Calculated properties

r2SCAN gives Zr$_{4}$MoZn$_{3}$ (001) (P4/mmm, tetragonal) a surface energy of 1.59 J/m2. r2SCAN predicts that lanthanum hafnate (Ama2, orthorhombic) has a density of 8.01 g/cm³ and a cohesive energy of 7.46 eV/atom. Experimentally, La2Hf2O7 (pyrochlore, Fd-3m) has a density of 7.84 g/cm³. r2SCAN+rVV10 predicts that BaIr$_{2}$In$_{3}$ (100) (Cmcm, orthorhombic) has a surface energy of 0.96 J/m2. HSE06 gives Ca₂MnWO₆ (R3) a net magnetic moment of 0.00 μB/atom. anisotropic Eliashberg theory in r2SCAN gives AlTi$_{4}$N$_{3}$ (P6$_{3}$/mmc, hexagonal) a superconducting temperature by anisotropic Eliashberg theory in r2SCAN of 0.0 K. r2SCAN gives Ta$_{2}$AuAl$_{3}$ (10-10) (P6$_{3}$/mmc, hexagonal) a work function of 4.60 eV. r2SCAN+rVV10 gives Ag$_{3}$SiTe$_{4}$ (I-42m, tetragonal) a formation energy of -0.05 eV/atom. r2SCAN predicts that NdNi₂Cd₂₀ (Fd3̄m) (remark: 4f levels left out) has a calculated band gap of 0.00 eV. r2SCAN predicts that Hf$_{4}$CoAg (F-43m, cubic) has a density of 12.68 g/cm³, an energy above competing phases of 65 meV/atom, a cohesive energy of 5.63 eV/atom and a states at Fermi level of 0.79 per eV per atom. r2SCAN predicts that ThB$_{2}$C$_{2}$ (P4/mbm, tetragonal) has a shear modulus of 145 GPa and a Young's modulus of 352 GPa. r2SCAN gives Pt$_{11}$In$_{5}$ (P2/m, monoclinic) a volume of 16.5 Å³/atom. r2SCAN+U predicts that Nb$_{2}$MoO$_{6}$ (P2/c, monoclinic) has a volume of 11.9 Å³/atom. r2SCAN predicts that Ba$_{3}$Ir$_{2}$O$_{9}$ (R-3c, rhombohedral) has a formation energy of -1.91 eV/atom. r2SCAN gives Y$_{3}$CdN (130) (Imma, orthorhombic) a surface energy of 1.41 J/m2. r2SCAN gives BaBi$_{2}$O$_{4}$ (C2/m, monoclinic) a calculated band gap of 3.08 eV. r2SCAN predicts that Ni$_{4}$InSb$_{12}$ (Im-3, cubic) has a formation energy of -0.10 eV/atom. r2SCAN predicts that GeSeS (I2$_{1}$2$_{1}$2$_{1}$, orthorhombic) has a density of 3.87 g/cm³, an energy above competing phases of 10 meV/atom and a cohesive energy of 3.46 eV/atom. As measured, GeSeS (α) has a density of 4 g/cm³. PBEsol+DMFT at 600 K, paramagnetic gives LaNb4O6 (P4/mmm) a mass enhancement by DMFT of 1.16, an electronic heat capacity coefficient γ by DMFT, per formula unit of 16.5 mJ/(mol K²), an instantaneous local moment by DMFT of 1.574 μB, a lasting local moment by DMFT of 0.20 μB and a paramagnet's gap by DMFT of 0.0 eV. r2SCAN predicts that CeNi$_{5}$ (P6/mmm, hexagonal) has a density of 8.96 g/cm³, an energy above competing phases of -45 meV/atom, a cohesive energy of 4.84 eV/atom and a states at Fermi level of 0.83 per eV per atom. As measured, CeNi5 (P6/mmm) has a density of 8.75 g/cm³ (CaCu5 type, X-ray density from lattice constants). r2SCAN gives K$_{3}$HP$_{2}$O$_{6}$F$_{2}$ (Cc, monoclinic) a shear modulus of 17 GPa and a Young's modulus of 44 GPa. r2SCAN+U predicts that Magnéli phase V$_{9}$O$_{17}$ has a volume of 10.0 Å³/atom. Experimentally, V9O17 (P-1) has a volume of 9.96 Å³/atom (diffraction). r2SCAN predicts that Fe$_{3}$Co (0001) (P-6m2, hexagonal) has a surface energy of 2.18 J/m2. r2SCAN+DMFT at 600 K with a fixed double counting, paramagnetic gives ThOs$_{2}$Ge$_{2}$ (I4/mmm, tetragonal) a paramagnet's gap by DMFT of 0.0 eV, a mass enhancement by DMFT of 1.04, an electronic heat capacity coefficient γ by DMFT, per formula unit of 5.1 mJ/(mol K²), a largest instantaneous local moment along one axis by DMFT of 1.49 μB and a paramagnet's largest lasting local moment along one axis by DMFT of 0.05 μB. derived from G0W0 from HSE06 predicts that Ca4Sb2Te (I-42d) has a widening of HSE06's gap by G0W0 of 0.46 eV.